Computed values

[PET-OMat-S (machine-learned potential)] InAlSb2 (space group P3m1), -2.25% equibiaxial strain in (0001), other strain components zero: energy relative to the unstrained cell = 11.45 meV/atom, mean in-plane stress, positive in tension = -2.568 GPa
[r2SCAN] Zn2SnO4 (space group Pbam): theoretical smallest direct gap = 2.035 eV
[r2SCAN] LuCuGa (space group P63/mmc): lowest optical phonon at the zone centre (negative if imaginary) = 62.03 cm⁻¹
[PBEsol] BeZn3Se2STe (space group Cm): lowest optical phonon at the zone centre (negative if imaginary) = 67.93 cm⁻¹, mean electronic relative permittivity = 7.253, long-wavelength refractive index (mean over directions) = 2.693
[r²SCAN+D3(BJ)] Mg2SnS3O (space group Cm), under +5.4% shear between [001] and [010]: energy relative to the unstrained cell = 3.696 meV/atom, shear stress = 1.047 GPa
[HISS] NiAs-type scandium monotelluride, +2% equibiaxial strain in (11-20), other strain components zero: theoretical band gap = 0.00 eV
[GAM] MgBe7S5Se3 (space group P3m1): energy of formation = -0.42 eV/atom
[r2SCAN] MoV2N (space group P4/nmm): lowest optical phonon at the zone centre (negative if imaginary) = 97.26 cm⁻¹
[PBEsol] SiGe (space group I212121): volume = 21.3 Å³/atom
[PBEsol] Ca3GeF2 (space group Cmcm), in the Ca3SnF2 lattice: theoretical smallest direct gap = 0.713 eV
[HISS] zinc monosulfide (space group P42/mnm): volume = 20.6 Å³/atom; vs expt.: ZnS (4-layer polytype, P63mc): volume = 19.81 Å³/atom (diffraction)
[MGGAC] PdNb2S4Te2 (space group C2/m): density of states within about 0.4 eV of the Fermi level = 0.203 states/eV per atom
[LDA] Co3Sn2Ge2 (space group Immm): density of states within about 0.2 eV of the Fermi level = 0.762 states/eV per atom, spin polarisation near the Fermi level = -16.37 %, largest spin moment on one atom = 0.277 μB
[LDA] 1T-vanadium(IV) telluride, under +2.25% shear between [1-100] and [11-20]: net moment = 0.23 μB/atom
[PET-OMAD-S (machine-learned potential)] Cd4TeS3 (space group P-43m): energy of formation = -0.54 eV/atom
[PBEsol] AlB4N3P2 (space group Imm2): hole mass (harmonic mean over directions) = 0.396 m_e, shear modulus (Hill average) = 121.3 GPa, Young's modulus (Hill average) = 303.7 GPa, Poisson's ratio (Hill average) = 0.252, longitudinal speed of sound in a polycrystal = 10.80 km/s
[PBEsol on HSE06 bands+SOC] carborundum (space group P-6m2): hole mobility at 300 K (in the basal plane) = 74.51 cm²/(V s), hole mobility at 300 K (along c) = 25.37 cm²/(V s), hole mobility at 300 K (along the stress) = 25.37 cm²/(V s), hole mobility at 300 K (across the stress, on average) = 74.51 cm²/(V s); vs expt.: SiC (4H, P63mc): hole mobility = 120 cm²/(V s) (in the basal plane, 298 K), hole mobility = 120 cm²/(V s) (along c, 298 K); SiC (phase not stated): hole mobility = 40 cm²/(V s) (300 K, drift mobility, highest value obtained)
[r2SCAN] CuNbO3 (space group R-3) (remark: doubtful: two programs disagree under PBEsol): energy of formation = -2.12 eV/atom
[PBEsol] W4AuSnC2 (space group P-6m2) (remark: doubtful: the cell is unstable against strain in DFT): elastic constant C11 = 325.1 GPa, elastic constant C12 = 170.2 GPa, elastic constant C13 = 190.8 GPa, elastic constant C33 = 341.0 GPa, elastic constant C44 = -200.1 GPa
[MACE-MPA-0 (machine-learned potential)] CsVTe3 (space group C2221) (remark: doubtful: it relaxed to a cell whose proportions differ from the given one's by over 8%): volume = 36.5 Å³/atom
[PBEsol] Mg4SnSiO8 (space group F-43m): transverse speed of sound in a polycrystal = 4.382 km/s, elastic Debye temperature = 665.8 K
[r2SCAN] HfTe (space group P-6m2), at 4 GPa: density of states within about 0.2 eV of the Fermi level = 0.105 states/eV per atom
[HSE06] Gd3KNa2S6 (space group C2/m): net moment = 1.75 μB/atom
[HISS] RbYIn2Br6 (space group R3): theoretical smallest direct gap = 4.110 eV